First-principles data

formula, symmetry, case, expt., functional, remark, result
TiGe2O6, C2, -, -, GGA-PBE, doubtful, harmonic mean of the directional hole effective masses 4.412 m0
Na2Rb3CsO6, Pmm2, -, -, r2SCAN meta-GGA, -, harmonic mean of the directional hole effective masses 5.087 m0
ordered Sb2Se0.5Te2.5, P2/m, "2D sheet, layer number N = 1", -, RPBE+D3, -, harmonic mean of the directional hole effective masses 0.745 m0
ordered Cs0.75K0.25Br, Im-3m, -, -, GGA-PBE, -, harmonic mean of the directional hole effective masses 1.778 m0; modulus of rigidity (Hill average) 6.83 GPa; Young's modulus (Voigt–Reuss–Hill average) 17.43 GPa; ω_max(Γ) of the simulation cell 79.67 1/cm; Poisson's ratio (Hill) 0.276; polycrystalline longitudinal sound velocity 2.381 km s⁻¹
Sn4HfS10, C2/m, "2D sheet, layer number N = 1", -, PBE+D3(BJ), "doubtful: the k-mesh, or the interpolation on it, may be too coarse", harmonic mean of the directional hole effective masses 0.370 m0
ordered CuBr0.25Cl0.75, P-43m, -, -, GFN1-xTB (tight binding), -, harmonic mean of the directional hole effective masses 2.302 m0; modulus of rigidity (Hill average) 12.34 GPa; Young's modulus (Voigt–Reuss–Hill average) 34.54 GPa; ω_max(Γ) of the simulation cell 247.7 1/cm; ΔH_mix relative to CuCl (F-43m) and CuBr (F-43m) -3.304 meV/atom; Poisson's ratio (Hill) 0.399
1T-hafnium(IV) selenide, -, "2D sheet, 2-layer-thick film", -, optB88-vdW, -, harmonic mean of the directional hole effective masses 0.189 m0
Zn3Hg2Cd4Mg3S12, P31m, -, -, DFT-LDA, -, harmonic mean of the directional hole effective masses 0.385 m0
3R-molybdenum(IV) selenide, -, -, "MoSe2 (P63/mmc): hole mass = 0.6 m_e (monolayer, 80 K, micro-ARPES)", PBE+D3(BJ), -, harmonic mean of the directional hole effective masses 0.887 m0
ordered ZrS0.5Se1.5, Cm, "2D sheet, 3-layer-thick film", -, r2SCAN+D3(BJ), -, harmonic mean of the directional hole effective masses 0.219 m0
WMoSe4, Pmma, -, -, PBE+D3(BJ), -, harmonic mean of the directional hole effective masses 0.904 m0
GaAl3Ag4O8, R-3m, -, -, WC, -, harmonic mean of the directional hole effective masses 0.808 m0; ω_max(Γ) of the simulation cell 683.5 1/cm; ΔH_mix relative to AgGaO2 (R-3m) and AgAlO2 (R-3m) 4.838 meV/atom
CdHgBr4, C2/m, -, -, PBE+D3(BJ), -, harmonic mean of the directional hole effective masses 0.972 m0
WRb3CsSeO6, P3, -, -, DFT-LDA, doubtful, harmonic mean of the directional hole effective masses 1.714 m0
ScSbSeTe2, R3m, -, -, LAK, -, harmonic mean of the directional hole effective masses 0.600 m0
ordered Mg0.75Zn0.25Se, P-43m, -, -, GGA-PBEsol, -, harmonic mean of the directional hole effective masses 0.415 m0; modulus of rigidity (Hill average) 17.07 GPa; Young's modulus (Voigt–Reuss–Hill average) 46.12 GPa; ω_max(Γ) of the simulation cell 305.0 1/cm; ΔH_mix relative to ZnSe (F-43m) and MgSe (F-43m) 11.88 meV/atom; Poisson's ratio (Hill) 0.351